Computed values

## Na2CdO2 in Pccn, No. 56
r²SCAN results
formation energy from the elements: -1.31 eV atom⁻¹

## PO2Cl3 in P21, No. 4
r²SCAN results
formation energy from the elements: -1.03 eV atom⁻¹

## GdSi in Pnma, No. 62
PBE results
formation energy from the elements: -0.81 eV atom⁻¹

## YAgSe2 in P212121, No. 19
r²SCAN results
formation energy from the elements: -1.43 eV atom⁻¹

## double perovskite La2CoFeO6 in R-3, No. 148
PBE results
formation energy from the elements: -2.33 eV atom⁻¹

## Cs5MnO4 in P-1, No. 2
r²SCAN results
formation energy from the elements: -1.44 eV atom⁻¹

## LiFeCrF6 in P42nm, No. 102
r2SCAN+U results
formation energy from the elements: -2.93 eV atom⁻¹

## K2NaReH6 in Fm-3m
r2SCAN+rVV10 results
formation energy from the elements: -0.15 eV atom⁻¹

## La2V3O9 in P4/mmm
r²SCAN results
formation energy from the elements: -3.10 eV atom⁻¹

## Pd2SeS4 in Cmcm, No. 63
r2SCAN+rVV10 results
formation energy from the elements: -0.23 eV atom⁻¹

## TbFe2H2 in I-4, No. 82
PBE results
formation energy from the elements: -0.15 eV atom⁻¹

## Li2Ba2Pt12Ga3 in C2/m, no spin
r²SCAN results
formation energy from the elements: -0.64 eV atom⁻¹

## CsSnCl5 in P-1
r2SCAN+rVV10 results
formation energy from the elements: -1.63 eV atom⁻¹

## TmNi3In2 in R3m
r²SCAN results
formation energy from the elements: -0.33 eV atom⁻¹

## Li4Sn5Bi3 in R3m, No. 160
r²SCAN results
formation energy from the elements: -0.22 eV atom⁻¹

## MgCuAs in P63mc, No. 186
r²SCAN results
formation energy from the elements: -0.37 eV atom⁻¹

## Li2WCl6 in P-1, No. 2
r2SCAN+U results
formation energy from the elements: -1.38 eV atom⁻¹

## LiCl in P63/mmc, No. 194
r2SCAN0 results
formation energy from the elements: -2.09 eV atom⁻¹
observed: LiCl (Fm-3m): formation enthalpy = -408.5 kJ/mol, or -2.117 eV/atom (compiled standard enthalpy)

## ZrAuAl in P-6m2, No. 187
r²SCAN results
formation energy from the elements: -0.69 eV atom⁻¹

## BaAl2Si2 in Cmcm, No. 63
r²SCAN results
formation energy from the elements: -0.30 eV atom⁻¹

## ordered NaBeAs0.5P0.5 in P4mm, No. 99
r²SCAN results
formation energy from the elements: -0.53 eV atom⁻¹

## ordered RbFe2Se1.5S1.5 in Pm, No. 6
HSE06 results
formation energy from the elements: -0.92 eV atom⁻¹

## CaRe2O8 in I-4, No. 82
r²SCAN results
formation energy from the elements: -2.14 eV atom⁻¹

## Fe4Ta2O9 in C2, No. 5
r2SCAN+U results
formation energy from the elements: -2.29 eV atom⁻¹